Computed values

* YSc3AlN5 in #160: r2SCAN hole effective mass (harmonic mean over directions) 0.407 m₀
* HfTiNb2Si4 in #6: r2SCAN shortest Nb–X distance (X in the first shell) 2.594 Å, largest Nb–ligand distance in the first coordination shell 2.815 Å
* Si2CGe in #156, 6 GPa: PET-MAD-S 1.6 (machine-learned potential) average volume per atom 14.4 Å3/atom
* SiO2 in #139, under biaxial strain of +0.5% in the (001) plane: non-SCC DFTB (tight binding) average volume per atom 16.8 Å3/atom [measured: unstrained SiO2 (P3221): volume = 12.55 Å³/atom (diffraction)]
* ilmenite-type MnSnO3 in #148: r2SCAN formation energy -1.92 eV atom⁻¹
* NbS2, 2D slab, +3% in-plane uniaxial strain perpendicular to the shortest lattice vector: GFN1-xTB (tight binding) DOS near EF (about ±0.2 eV) 1.480 states/eV per atom, E(ε) − E(0) 4.193 meV per atom, 2D uniaxial stress σ (positive in tension) 1.369 N/m
* Li3W4O12 in Im-3m: PET-OMAD-S (machine-learned potential) lowest zone-center optical phonon frequency (negative if imaginary) -186.6 cm-1
* HfMoN2 in #187, under biaxial strain of +1.5% in the (11-20) plane: optB88-vdW DOS near EF (about ±0.2 eV) 0.649 states/eV per atom, E(ε) − E(0) 7.761 meV per atom, average of the two in-plane principal stresses (tension taken as positive) 7.377 GPa